DFT-LDA run on Zr2TiRh (P4/mmm) finished: atomic volume = 18 Å^3/atom
DFT (PBEsol) run on Fe (Fm-3m) (remark: doubtful) finished: N(E) within ~0.2 eV of EF = 1.601 states/eV per atom, average electron speed at the Fermi level = 3.775 10⁵ m/s, polycrystalline shear modulus in the Voigt-Reuss-Hill approximation = 196.1 GPa, polycrystalline Young's modulus (Hill) = 488.5 GPa, elastic stiffness constant C11 = 476.0 GPa, elastic stiffness constant C12 = 242.8 GPa [expt.: Fe (Im-3m): shear modulus = 82.2 GPa (averaged from the elastic constants by Kröner's method, at room temperature, by resonant ultrasound spectroscopy, on a single crystal); Fe (bcc, Im-3m): Young's modulus = 200 GPa (average)]
SCAN+rVV10 run on ordered Sc0.5In0.25Ga0.25N (R3m), ε_[0001] = +1.6%, uniaxial finished: strain energy Es = 3.256 meV/atom, axial stress under uniaxial loading (tensile positive) = 6.332 GPa
DFT-LDA run on GeAs2 (Pa-3), with the lattice vectors of SiAs2 finished: N(E) within ~0.4 eV of EF = 0.271 states/eV per atom
CHGNet 0.3.0 (machine-learned potential) run on BaCu3O4 (Cmmm), ε_[001] = +4.5%, uniaxial finished: strain energy Es = 3.561 meV/atom, axial stress under uniaxial loading (tensile positive) = 1.718 GPa
hybrid DFT (HSE06) run on Sn2PbSiO8 (Imm2) finished: effective mass of electrons = 0.22 m0
PET-OMat-S (machine-learned potential) run on ZrMoZn4 (F-43m) finished: lowest Γ-point phonon frequency excluding acoustic modes (imaginary reported as negative) = 79.90 1/cm
optPBE-vdW run on ordered Hf0.25Ti0.25Zr0.5S1.5Se0.5 (Cm) finished: mh* (harmonic average over directions) = 0.296 m0
DFT (PBEsol) run on ordered Ca2Zn0.5Cd0.5As2 (Cm) finished: mh* (harmonic average over directions) = 0.253 m0, polycrystalline shear modulus in the Voigt-Reuss-Hill approximation = 29.71 GPa, polycrystalline Young's modulus (Hill) = 74.06 GPa, frequency of the highest optical mode at Γ in the computed cell = 250.8 1/cm, ΔH_mix relative to Ca2CdAs2 (Cmc21) and Ca2ZnAs2 (Cmc21) = 4.148 meV/atom, Poisson's ratio (Hill) = 0.246
rSCAN run on SrPb5Te6 (C2/m), at 1.5 GPa finished: computed smallest direct gap = 1.341 eV
DFT (PBEsol) run on Rb2Cd2SnTe4 (C2/m) (remark: without LO-TO splitting) finished: highest optical phonon frequency at Γ = 161 1/cm
HSE06+D3(BJ) run on Sn3TeSe8 (R-3m) finished: formation energy from the elements = -0.3 eV per atom
DFT (PBEsol) run on Mg3BN3 (P63/m), under 6 GPa finished: atomic volume = 10 Å^3/atom [expt.: Mg3BN3 (P63/mmc) at ambient pressure: volume = 12.46 Å³/atom (diffraction)]
rev-vdW-DF2 run on WNb (Fd-3m), with the lattice vectors of TaNb finished: N(E) within ~0.2 eV of EF = 0.782 states/eV per atom, average electron speed at the Fermi level = 6.269 10⁵ m/s
r2SCAN+D4 run on In2AlGaN2Sb2 (Pm) finished: N(E) within ~0.2 eV of EF = 0.166 states/eV per atom
MACE-MPA-0 (machine-learned potential) run on ordered Zn0.5Cd0.25Hg0.25S0.75Se0.25 (Amm2) finished: polycrystalline shear modulus in the Voigt-Reuss-Hill approximation = 21.23 GPa, polycrystalline Young's modulus (Hill) = 56.48 GPa, frequency of the highest optical mode at Γ in the computed cell = 282.4 1/cm, ΔH_mix relative to Cd3HgS3Se (Amm2) and Zn3HgS3Se (Amm2) = 9.962 meV/atom, Poisson's ratio (Hill) = 0.330, polycrystalline P-wave velocity = 3.965 km s⁻¹
hybrid DFT (HSE06) run on AuCrO2 (Cmcm) finished: effective mass of electrons = 0.77 m0
DFT-LDA run on K2Li2PtO4 (C2/m) (remark: doubtful) finished: effective mass of electrons = 4.78 m0
HISS run on HfAs (P4/nmm) (remark: doubtful: this method may have relaxed the cell to another structure than the given one) finished: N(E) within ~0.2 eV of EF = 0.354 states/eV per atom, average electron speed at the Fermi level = 9.929 10⁵ m/s
DFT (r2SCAN) run on Mg3ZnS3Te (R3m) finished: effective mass of electrons = 0.29 m0
PET-MAD-S 1.6 (machine-learned potential) run on InAlS3 (Cc) (remark: without LO-TO splitting) finished: highest optical phonon frequency at Γ = 494 1/cm
PET-OMAD-S (machine-learned potential) run on Ca4BiTe2Cl (I4/mmm) finished: atomic volume = 30 Å^3/atom
SG4 run on ordered BeCdSe1.5Te0.5 (Pm) finished: formation energy from the elements = -0.4 eV per atom
SevenNet-0 (machine-learned potential) run on Ca2SnF8 (C2/m) finished: atomic volume = 15 Å^3/atom